{"formula": "NaInGe2O6", "sg": "C2/c", "case": "start: r²SCAN", "xc": "G₀W₀@r²SCAN", "lowest direct QP gap from one-shot GW starting from r2SCAN [eV]": 5.58, "smallest vertical gap minus band gap by single-shot GW on r2SCAN orbitals [eV]": 0.25}
{"formula": "ZnTe", "sg": "P63mc", "case": "start: r²SCAN", "observed": "ZnTe (F-43m): band gap 2.39 eV (2 K)", "xc": "G₀W₀@r²SCAN", "lowest direct QP gap from one-shot GW starting from r2SCAN [eV]": 2.50, "smallest vertical gap minus band gap by single-shot GW on r2SCAN orbitals [eV]": 0.00}